Formula; Symmetry; System; measured; Method; Calculated band gap [eV]
SnSi2O6; C222; -; -; HSE06@PBE; 5.16
rutile-type ZrO2; P42/mnm; -; ZrO2 (phase not stated): band gap 5.8 eV; DFT-r2SCAN; 4.15
Pb2RuNbO6; P4/mmm; +2% biaxial strain in the (001) plane; -; DFT-PBE; 0.00
SnSi4Ge11; Pm; under biaxial strain of +2% in the (010) plane; -; DFT-HSE06; 0.48
Ca2Mn2N; P4/mmm; +1% biaxial (001) strain at constant perpendicular cell length; -; DFT-PBEsol; 0.00
ScBN2; Cm; under biaxial strain of +2% in the (001) plane; -; DFT-PBE; 1.18
PbSi2C3; P6_3mc; -; -; HSE06@PBE; 1.27
NaLiTaNbO6; R3; under biaxial strain of -1.6% in the (0001) plane; -; HSE06@PBE; 5.19
A-La2O3; -; under biaxial strain of -2.4% in the (0001) plane; unstrained La2O3 (P-3m1): band gap 6.0 eV (indirect, approximate); DFT-PBE; 3.98
C40 VSi2; P6_222; -; band gap 0 eV (a metal, no gap); optB86b-vdW; 0.00
SbMoN; P4/nmm; -; -; DFT-PBEsol; 0.00
BaCaW2O8; I-4; at 10 GPa; -; PBE0@PBE; 6.70
NbMoS4; P-6m2; -0.5% uniaxial strain parallel to [1-100]; -; DFT-r2SCAN; 0.00
ScAl3N4; Pm-3m; +1% uniaxial strain along [110]; -; r2SCAN0; 4.46
Ni8CN; P4/mmm; -; -; DFT-PBEsol; 0.00
SnS2; -; free-standing 2D crystal, uniaxial Δa/a0 = +1.6%, with a the shortest lattice vector; -; HSE06@PBE; 2.26
hexagonal CdS; -; -; band gap 2.5 eV; DFT-PBE; 1.17
MoSTe; R3m; under biaxial strain of +3% in the (0001) plane; -; GW (G0W0@PBE); 0.47
tetragonal rutile SnO2; -; -; band gap 3.5 eV (n-type electrode); GLLB-SC; 2.59
Mg4Se3Te; P3m1; -; -; DFT (LDA); 1.39
In3GaP4; Amm2; +3.38% [100]/[010] shear strain; In0.75Ga0.25P (P63mc): band gap 1.6 eV (nanostructure, 10 K, photoluminescence assigned to band-to-band emission); HSE06@PBE; 1.27
fluorite-type SrCl2; Fm-3m; -; band gap 7.5 eV (Cl K and L2); DFT-HSE06; 6.50
Pb3ZrSn2O9; Pmm2; under biaxial strain of -0.5% in the (001) plane; -; HSE06@PBE; 3.14
AlYO3; P3m1; +2% biaxial strain in the (0001) plane; -; GW (G0W0@PBE); 4.28